First-principles data

crystal & symmetry & system & theory & remark & result & lab value \\
\hline
(11$\bar{2}$0)-oriented CaHgBr$_2$ surface & R$\bar{3}$m & 10.4 Å thick layer & hybrid DFT (HSE06) & doubtful: the result may owe much to the strain of another method's geometry & theoretical minimum vertical band gap 3.059 eV & - \\
Al$_6$P$_2$As$_3$Sb & P3m1 & Sn-for-As substitution (site 3 of 3), 1 out of 9 & DFT (r2SCAN) & - & lattice parameter a 4.019 angstrom; unit-cell parameter c 20.08 angstrom; avg. dopant–NN distance (4 neighbors) 2.600 angstrom; relative change in mean atomic volume 1.401 % & - \\
NiAs-type ScTe & - & Cd-for-Sc substitution, 1 out of 24 & r²SCAN+rVV10 & - & substitution energy E$_{sub}$ 2.04 eV & - \\
(110)-oriented SrMoF$_6$ surface & Fm$\bar{3}$m & 9.2 Å thick layer & hybrid DFT (HSE06) & - & ionization energy 5.70 eV & - \\
Pd$_3$AgCu$_2$ & P4/mmm & neutral Pd-site vacancy (8-fold site), 24-atom host supercell & DFT (r2SCAN) & - & mean outward NN displacement Δr around the defect -0.145 angstrom; largest displacement of a host atom 0.145 angstrom & - \\
B1 CaO & - & Re-for-Ca substitution, 1 out of 16 & DFT (r2SCAN) & doubtful: the cell's symmetry or starting geometry may have kept it from a lower structure & avg. dopant–NN distance (6 neighbors) 2.288 angstrom & - \\
CaScZnGa & - & (110) surface slab, roughly 7 angstroms thick & DFT (LDA) & - & vacuum work function 3.69 eV & - \\
Sn$_3$GeSi$_2$ & Cm & - & hybrid DFT (HSE06) & - & theoretical max. energy gap near E$_F$ 0.635 eV; theoretical ε(lowest unoccupied) − ε(highest occupied) 0.635 eV & - \\
CoAlSi & P2$_1$/m & neutral Si-on-Co antisite defect, pure-element reservoirs, 36-atom supercell & DFT (PBEsol) & - & formation energy E$_f$ 2.21 eV & - \\
CuMn2S4 & I41/amd & Zn substituting for Mn, 1 in 8 & hybrid DFT (HSE06) & - & density of states N(E) averaged over approximately E$_F$ ± 0.4 eV 0.224 states/eV per atom; spin polarisation in the vicinity of the Fermi level 97.31 %; total spin magnetic moment of the cell 23 μB; maximum local spin moment 4.054 μB & - \\
BaAgTeF & P4/nmm & Mn-for-Ag substitution, 1 out of 8 & DFT (r2SCAN) & - & substitution energy E$_{sub}$ 0.80 eV & - \\
BaIr2As2 & I4/mmm & (101) surface, 15.4 Å film & DFT (r2SCAN) & - & γ$_{surf}$ 0.83 J/m² & - \\
(010)-oriented HfSnGe$_2$O$_8$ surface & Imm2 & 9.9 Å thick layer & hybrid DFT (HSE06) & - & ionization energy 8.24 eV & - \\
SnPtS$_2$Te$_2$ & Pm & neutral native S interstitial, pure-element reservoirs, 24-atom supercell & mBEEF & doubtful: it includes the strain energy of another functional's geometry & formation energy E$_f$ 1.19 eV & - \\
LiMgH$_3$ & R$\bar{3}$ & - & hybrid DFT (HSE06) & - & theoretical max. energy gap near E$_F$ 4.986 eV; theoretical ε(lowest unoccupied) − ε(highest occupied) 4.986 eV & - \\
(010)-oriented Ag$_2$HgSiSeTe$_3$ surface & Cm & 4.4 Å thick layer & DFT (PBEsol) & - & ionization energy 5.12 eV & - \\
Mg2Sc2Ir4B & I4/mmm & Cd substituting for Mg, 1 in 8 & PET-OMAD-S (machine-learned potential) & - & substitution energy E$_{sub}$ 0.79 eV & - \\
(100)-oriented UMoC$_2$ surface & Pnma & 11.2 Å thick layer & r²SCAN+D3(BJ)-ATM & - & γ$_{surf}$ 3.71 J/m² & - \\
ZrMnPt$_2$ & - & (100) surface slab, roughly 8 angstroms thick & hybrid DFT (HSE06) & - & net magnetization 1.16 Bohr magnetons per atom & - \\
(10$\bar{1}$0)-oriented K$_2$NaBi surface & P6$_3$/mmc & 14.8 Å thick layer & HISS & - & vacuum work function 2.60 eV & - \\
Pd2CuAl4 & P4/mmm & Ge substituting for Al, 1 in 16 & DFT (r2SCAN) & - & substitution energy E$_{sub}$ 1.06 eV & - \\
(10$\bar{1}$0)-oriented Pd$_2$AuZn$_6$ surface & P$\bar{6}$2m & 12.7 Å thick layer & TM & doubtful: it includes the strain energy of another functional's geometry & γ$_{surf}$ 1.58 J/m² & - \\
Na3LiCa4Tl4Sn4 & P-43m & - & DFT (r2SCAN) & - & formation energy -0.44 eV atom⁻¹ & - \\
CsGdMnSe$_3$ & Cmcm & - & DFT (PBEsol) & not the ground state & lattice parameter a 4.187 angstrom; cell parameter along the b axis 15.72 angstrom; unit-cell parameter c 10.99 angstrom & a = 4.236, b = 15.761, c = 11.138 Å (single crystal, 153 K, single-crystal X-ray diffraction, on the paper's own axes) \\